We ran PBEsol+SOC on cubic CdF2 (under uniaxial strain of -3% in the [110] direction) and found that its computed Eg^dir is 3.242 eV. Experiment gives unstrained CdF2 (Fm-3m) a smallest direct gap of 8.4 eV.